Task: estimate the B3LYP result for beta-SrCN2 (single point on the r2SCAN geometry).
Answer: calculated minimum direct band gap 5.67 eV

Q: What does LDA give for LiSrBO3 (space group P21/c)?
A: The E_form is -2.9 eV atom⁻¹.

Q: What does LDA give for aragonite CaCO3?
A: The E_form is -2.6 eV atom⁻¹.
As measured, it has a formation enthalpy of -288.4 kcal/mol (aragonite, 298 K).

Q: What does r2SCANh give for Zn2MoO4(SeO3) (space group P21)?
A: The calculated bandgap energy is 5.1 eV.

Q: What does PBE give for rhombohedral LaAlO3 (space group R-3c)?
A: The E_form is -3.3 eV atom⁻¹.
In experiments on LaAlO3 (R-3c), the formation enthalpy is -3588 kJ/mol for La2Al2O6 (298 K).

Task: estimate the r2SCAN result for tetragonal PbTiO3 (space group P4mm).
Answer: E_form -2.6 eV atom⁻¹
In the lab, it shows a formation enthalpy of -1198.7 kJ/mol, or -2.4847 eV/atom (macedonite, 298.15 K).

Q: What does vdW-DF3-opt2 give for monoclinic CePO4?
A: The E_form is -3.1 eV atom⁻¹.
Experiment gives CePO4 (P21/c) a formation enthalpy of -1964 kJ/mol (powder, 298 K, oxide melt solution calorimetry).

Q: What does B3LYP give for Fe2GeO4 (space group Fd-3m)?
A: The E_form is -1.7 eV atom⁻¹.

Q: What does RPA give for Re2Al (space group I4/mmm) (on the r2SCAN structure)?
A: The cohesion energy is 6.57 eV atom⁻¹.

Task: estimate the vdW-DF3-opt2 result for YAB (YAl3(BO3)4) (space group R32).
Answer: compression modulus 195 GPa

Q: What does rev-vdW-DF2 give for A15 Mo3Ga?
A: The cell length a is 4.943 Å.
When it is measured, a = 4.945 Å (300 K, diffraction).

Task: estimate the HSE06+D3 result for tetragonal TlS (space group I4/mcm).
Answer: E_form -0.3 eV atom⁻¹
In the lab, TlS (I4/mcm) shows a formation enthalpy of -52.72 kJ/mol (298 K).